Simulation summary

| Crystal | Symmetry | Case | Method | Remark | Mean atomic volume [Å3/atom] | expt. |
|---|---|---|---|---|---|---|
| Al4CuTi | Amm2, #38 | -0.5% biaxial strain in the (001) plane | CHGNet 0.3.0 (machine-learned potential) | - | 15 | - |
| ordered Mo0.5W0.5S3 | P4mm, #99 | - | PET-OMAD-S (machine-learned potential) | doubtful: it relaxed to a cell whose proportions differ from the given one's by over 8% | 28 | - |
| ordered In0.2Ga0.6Al0.2N | P1, #1 | P1 order with 60% unlike pairs | PET-OMAD-S (machine-learned potential) | - | 12 | - |
| PtIr3GeSi3 | Pm | - | PBEsol | - | 15 | - |
| hafnium silicon selenide | P4/nmm, #129 | -2% biaxial strain in the (001) plane | r2SCAN | doubtful: it relaxed to a cell whose proportions differ from the given one's by over 8% | 19 | unstrained HfSiSe (P4/nmm): volume 18.27 Å³/atom (diffraction) |
| Mo2Fe | P-3m1, #164 | P-3m1 order with 42% unlike pairs | PET-OMat-S (machine-learned potential) | - | 14 | - |
| B2NP | P3m1, #156 | - | AM05 | - | 9 | - |
| rosiaite (lead metaantimonate) | - | - | PBEsol | - | 15 | volume 14.54 Å³/atom (diffraction) |
| ordered ZnS0.75Te0.25 | Cm, #8 | -1% biaxial strain in the (001) plane | PBEsol | - | 21 | - |
| chalcopyrite BeSiAs2 | - | - | PBE | - | 19 | - |
| CsSrCl3 | Cmcm | +1.5% biaxial strain in the (100) plane | PBEsol+D3(BJ) | doubtful: it relaxed to a cell whose proportions differ from the given one's by over 8% | 31 | - |
| PdCo3Si2 | P-3m1 | at 3 GPa | SevenNet-0 (machine-learned potential) | - | 12 | - |
| TaTiSiGe | Pm | - | SevenNet-0 (machine-learned potential) | - | 16 | - |
| dimanganese arsenide | P4/nmm, #129 | -2.4% uniaxial strain along [110] | MACE-MPA-0 (machine-learned potential) | - | 14 | unstrained Mn2As (P4/nmm): volume 14.86 Å³/atom (diffraction) |
| La8Te | P-62m, #189 | - | PBEsol | - | 34 | - |
| Ni3Fe2Mn | Pmmm, #47 | -1.2% biaxial strain in the (100) plane | PET-OMat-S (machine-learned potential) | - | 11 | - |